{"formula": "Cd₄Mg₃SeTe₆", "sg": "Cm, #8", "case": "-1% biaxial strain parallel to (001)", "xc": "PBEsol", "length of lattice vector a [angstrom]": 14.84, "unit-cell edge length b [angstrom]": 4.485, "lattice parameter c [angstrom]": 13.71, "density ρ [g/cm^3]": 5.007, "average nearest-neighbor distance [angstrom]": 2.728, "d_min(Cd–first shell) [angstrom]": 2.637}
{"formula": "MgZnO2", "sg": "P3m1", "case": "P3m1 order with 50% unlike pairs", "xc": "PBE", "cell volume per atom [Å³/atom]": 12.3}
{"formula": "VMn₂BiO₇", "sg": "Cm, #8", "case": "+1% biaxial strain parallel to (001)", "xc": "PBE", "electron effective mass [m0]": 0.87}
{"formula": "FeCdLiF₆", "sg": "P3̄1c, #163", "xc": "PBE+U", "largest on-site spin moment [μB]": 4.420}
{"formula": "ilmenite zinc metastannate", "case": "+1.5% biaxial strain parallel to (0001)", "xc": "HSE06@PBE", "calculated band gap [eV]": 3.05, "measured": "unstrained ZnSnO3 (R-3): band gap = 3.7 eV (powder, optical absorption)"}
{"formula": "FeB (iron monoboride)", "sg": "I4₁/amd, #141", "xc": "revTPSS", "formation energy [eV per atom]": -0.43, "measured": "FeB (orthorhombic, Pnma): formation enthalpy = -71.1 kJ/mol, or -0.368 eV/atom (298.15 K)"}
{"formula": "NiRu₂", "sg": "C2/m, #12", "xc": "MACE-MPA-0 (machine-learned potential)", "formation energy [eV per atom]": 0.08}
{"formula": "In2SeS", "sg": "R3m", "xc": "PBEsol+D3(BJ)", "cell volume per atom [Å³/atom]": 26.0}
{"formula": "Re₈Ti₂ZrHf", "sg": "P3m1, #156", "xc": "PBEsol", "remark": "doubtful: it includes the strain energy of another functional's geometry", "formation energy [eV per atom]": -0.27}
{"formula": "ordered Sn₀.₂₅Ge₀.₇₅", "sg": "P3m1, #156", "case": "applied [11̄00]–[112̄0] shear of +4.5%", "xc": "GFN1-xTB (tight binding)", "strain energy per atom [meV per atom]": 3.560, "shear component of the stress tensor [GPa]": 0.984}
{"formula": "CdGeO3", "sg": "R-3c", "case": "-2% biaxial strain in the (0001) plane", "xc": "HSE06@PBE", "calculated minimum direct band gap [eV]": 2.990}
{"formula": "Y₂GaH₉", "sg": "P3̄m1, #164", "xc": "SCAN", "calculated band gap [eV]": 2.47}
{"formula": "InAgO", "sg": "Cmme", "xc": "PBE", "cell volume per atom [Å³/atom]": 20.8}
{"formula": "HgY", "sg": "Pm3̄m, #221", "case": "lattice parameters set to CaHg values", "xc": "MACE-MPA-0 (machine-learned potential)", "VRH shear modulus G [GPa]": 19.57, "modulus of elasticity (Hill average) [GPa]": 51.45, "C11 [GPa]": 67.22, "C12 [GPa]": 35.71, "C44 [GPa]": 22.63, "Hill-averaged Poisson ratio": 0.314}
{"formula": "CsGeCl₃ (cesium germanium chloride)", "sg": "R3m, #160", "xc": "PBEsol", "VRH shear modulus G [GPa]": 10.39, "modulus of elasticity (Hill average) [GPa]": 24.80, "C11 [GPa]": 27.25, "C12 [GPa]": 5.67, "C13 [GPa]": 8.44}
{"formula": "HgCu₃C", "sg": "Pm3̄m, #221", "case": "-1.2% biaxial strain parallel to (001)", "xc": "PBEsol", "calculated band gap [eV]": 0.00}